Simulation summary

Compound & Symmetry & System & Method & Remark & Result & measured \\
\hline
CdAl$_{4}$Sb$_{4}$Te & R3m & - & LAK & doubtful: it includes the strain energy of another functional's geometry & formation energy -0.30 eV per atom & - \\
C49 titanium disilicide & Cmcm & - & HSE12s+SOC & - & calculated band gap 0.00 eV & band gap 0 eV (C49, metallic, no gap) \\
Ge$_{4}$Sn$_{2}$S$_{4}$TeSe & Cm & -1% biaxial strain parallel to (001) & PET-MAD-S 1.6 (machine-learned potential) & doubtful: it relaxed to a cell whose proportions differ from the given one's by over 8% & volume 24.3 Å³ per atom & - \\
selenium & C2/c & - & r²SCAN+D3(BJ) & - & volume 29.0 Å³ per atom & Se (P21/c): volume 29.81 Å³/atom (299 K, diffraction) \\
Sc$_{3}$S$_{2}$ & R$\bar{3}$m & shear strain of +4.5% between the [11$\bar{2}$0] and [0001] directions & DFT (r2SCAN) & - & mean distance to the nearest neighbour 2.552 Å; shortest distance from S to its first shell of neighbours 2.552 Å; longest distance from S to its first shell of neighbours 2.631 Å & - \\
ordered In$_{0.6}$Al$_{0.4}$As$_{0.2}$Sb$_{0.8}$ & R3m & at 4.5 GPa & BEEF-vdW & - & lowest optical phonon at the zone centre (negative if imaginary) 20.53 cm⁻¹ & - \\
Sr$_{2}$LuPO$_{6}$ & Fm$\bar{3}$m & initial space group R$\bar{3}$ & DFT-PBEsol & - & calculated smallest direct gap 4.933 eV & - \\
ZrNiSi$_{4}$ & R$\bar{3}$m & - & hybrid DFT (HSE06) & doubtful: it includes the strain energy of another functional's geometry & formation energy -0.42 eV per atom & - \\
magnesium boron nitride & P4/mmm & - & DFT-PBEsol & without LO-TO splitting & highest zone-center phonon 1740 cm⁻¹ & - \\
SrCaO2 & R-3m & -4.5% biaxial strain in the (11-20) plane & DFT (r2SCAN) & - & energy relative to the unstrained cell 46.68 meV/atom; mean in-plane stress, positive in tension -11.09 GPa & - \\
RbIrSe2 & R-3m & - & RS-DDH & - & calculated smallest direct gap 1.846 eV & - \\
Mg$_{2}$Cd$_{2}$BeTe$_{5}$ & R3m & - & DFT (r2SCAN) & doubtful & mean lattice thermal conductivity at 300 K 3.279 W/(m K); lattice thermal conductivity along the c axis at 300 K 2.656 W/(m K); mean lattice thermal conductivity at 300 K with a single isotope of each element 3.339 W/(m K) & - \\